First-principles data

Compound; Symmetry; System; experiment; Theory; Remark; Result
InB7P8; Imm2; -; -; PBE+D3(BJ); -; "density 2.716 g/cm³; mean distance to the nearest neighbour 1.898 Å; lattice constant a 3.301 Å; lattice constant b 27.67 Å; lattice constant c 5.868 Å; mean distance from the In site to its 3 nearest neighbours 2.171 Å"
grattarolaite (Fe3PO7); -; -; density 4.06 g/cm³ (single crystal, 298 K, X-ray diffraction), a = 7.999, c = 6.852 Å (rhombohedral, hexagonal setting, 100 K, synchrotron X-ray powder diffraction); DFT (PBEsol); not the ground state; "density 3.984 g/cm³; mean distance to the nearest neighbour 1.740 Å; lattice constant a 8.049 Å; lattice constant c 6.920 Å; mean distance from the Fe site to its 5 nearest neighbours 1.977 Å"
ordered Ge0.125Si0.875C; R3m; -; -; DFT (PBE); -; "density 3.541 g/cm³; mean distance to the nearest neighbour 1.898 Å; lattice constant a 3.117 Å; lattice constant c 61.09 Å; mean distance from the Ge site to its 4 nearest neighbours 1.953 Å"
MgReS4; P2/m; -; -; DFT (PBEsol); -; "density 5.399 g/cm³; mean distance to the nearest neighbour 2.321 Å; lattice constant a 4.841 Å; lattice constant b 3.650 Å; lattice constant c 5.897 Å; β of the conventional cell 90.83 °"
ordered CsSnCl1.5Br1.5; Cm; -; -; DFT-LDA; -; "density 4.134 g/cm³; mean distance to the nearest neighbour 2.965 Å; lattice constant a 7.845 Å; lattice constant b 7.845 Å; lattice constant c 11.09 Å; β of the conventional cell 90.01 °"
Sr2HfRuO6; P4/mcc; -; -; DFT (PBE); -; "density 6.939 g/cm³; mean distance to the nearest neighbour 2.144 Å; lattice constant a 5.683 Å; lattice constant c 8.161 Å"
MoC2; P6222; -; -; DFT (PBEsol); -; "density 7.772 g/cm³; mean distance to the nearest neighbour 2.124 Å; lattice constant a 4.049 Å; lattice constant c 5.416 Å; mean distance from the C site to its 10 nearest neighbours 2.260 Å"
ScBN2; Pmm2; -; -; rev-vdW-DF2; -; "density 3.178 g/cm³; mean distance to the nearest neighbour 1.592 Å; lattice constant a 4.762 Å; lattice constant b 6.361 Å; lattice constant c 5.781 Å; mean distance from the Sc site to its 3 nearest neighbours 2.111 Å"
W2Ta3; Fmmm; -; -; DFT (r2SCAN); -; "density 17.72 g/cm³; mean distance to the nearest neighbour 2.751 Å; lattice constant a 3.226 Å; lattice constant b 4.632 Å; lattice constant c 22.85 Å; mean distance from the Ta site to its 8 nearest neighbours 2.831 Å"
AuGa; Cmmm; -; -; DFT (r2SCAN); -; "density 11.89 g/cm³; mean distance to the nearest neighbour 2.616 Å; lattice constant a 4.436 Å; lattice constant b 6.056 Å; lattice constant c 2.773 Å; mean distance from the Ga site to its 10 nearest neighbours 2.933 Å"
BaCl2; P-62m; -; "a = 8.113, c = 4.675 Å (hexagonal); BaCl2 (orthorhombic C23, Pnma): density 3.888 g/cm³"; PBE+D3(BJ); -; "density 3.980 g/cm³; mean distance to the nearest neighbour 3.142 Å; lattice constant a 8.066 Å; lattice constant c 4.626 Å; shortest distance from Ba to another atom 3.046 Å"
InCuH2O2; P-4m2; -; -; DFT (PBE); -; "density 5.193 g/cm³; mean distance to the nearest neighbour 1.467 Å; lattice constant a 4.848 Å; lattice constant c 2.889 Å; mean distance from the In site to its 4 nearest neighbours 2.430 Å"
Sr2AlNbO6; P4/mmm; -; -; DFT (PBEsol); -; "density 5.434 g/cm³; mean distance to the nearest neighbour 2.078 Å; lattice constant a 3.921 Å; lattice constant c 7.775 Å; mean distance from the Nb site to its 6 nearest neighbours 1.957 Å"
CuZnO2; P-4m2; -; -; DFT (PBE); -; "density 5.550 g/cm³; mean distance to the nearest neighbour 1.985 Å; lattice constant a 3.197 Å; lattice constant c 4.712 Å; mean distance from the Cu site to its 4 nearest neighbours 1.987 Å"
zinc-blende GeC; F-43m; -; -; PBE+D3(BJ); -; "density 5.828 g/cm³; mean distance to the nearest neighbour 1.986 Å; lattice constant a 4.586 Å; shortest distance from Ge to another atom 1.986 Å"
ordered Mg0.5Zn0.5Se; P3m1; ordering with P3m1 symmetry, 12% of pairs unlike; -; DFT-LDA; -; "density 4.378 g/cm³; mean distance to the nearest neighbour 2.463 Å; lattice constant a 4.035 Å; lattice constant c 26.65 Å"
Cu6B2C3O3; Pmm2; -; -; DFT (PBE); -; "density 5.407 g/cm³; mean distance to the nearest neighbour 1.720 Å; lattice constant a 2.815 Å; lattice constant b 5.854 Å; lattice constant c 9.077 Å; mean distance from the Cu site to its first shell of neighbours 2.207 Å"
alpha-ThSi2-type CaSi2; -; -; density 2.58 g/cm³ (α-ThSi2 type, high-pressure high-temperature synthesised form, X-ray diffraction), a = 4.283, c = 13.52 Å; DFT (r2SCAN); -; "density 2.602 g/cm³; mean distance to the nearest neighbour 2.555 Å; lattice constant a 4.262 Å; lattice constant c 13.52 Å; shortest distance from Ca to another atom 3.089 Å"
AgI; Fm-3m; -; AgI (phase not stated): density 5.67 g/cm³ (298 K); PBE+D3(BJ); -; "density 7.115 g/cm³; mean distance to the nearest neighbour 3.015 Å; lattice constant a 6.029 Å; shortest distance from Ag to another atom 3.015 Å"
TiN; -; [001] axis strained uniaxially by -1.5%; unstrained TiN (cubic, Fm-3m): density 5.39 g/cm³ (298 K, from lattice constants); DFT (PBEsol); -; "density 5.589 g/cm³; mean distance to the nearest neighbour 2.070 Å; shortest distance from Ti to its first shell of neighbours 2.070 Å; longest distance from Ti to its first shell of neighbours 2.107 Å; mean transverse strain 0.239 %"
Na3SbS3; R3c; -; -; DFT (PBEsol); -; "density 3.032 g/cm³; mean distance to the nearest neighbour 2.618 Å; lattice constant a 11.55 Å; lattice constant c 8.159 Å; mean distance from the Na site to its 3 nearest neighbours 2.852 Å"
InB2P3; Cmcm; -; -; rev-vdW-DF2; -; "density 3.387 g/cm³; mean distance to the nearest neighbour 1.949 Å; lattice constant a 3.415 Å; lattice constant b 19.08 Å; lattice constant c 6.902 Å; mean distance from the In site to its 3 nearest neighbours 2.398 Å"
Sr2ZrSnO6; P4/mmm; -; -; DFT (PBEsol); -; "density 5.798 g/cm³; mean distance to the nearest neighbour 2.207 Å; lattice constant a 4.111 Å; lattice constant c 8.154 Å; mean distance from the Zr site to its 6 nearest neighbours 2.057 Å"
ReWS4; P-6m2; -; -; PBE+D3(BJ); -; "density 8.055 g/cm³; mean distance to the nearest neighbour 2.401 Å; lattice constant a 3.147 Å; lattice constant c 11.98 Å; mean distance from the Re site to its 6 nearest neighbours 2.395 Å"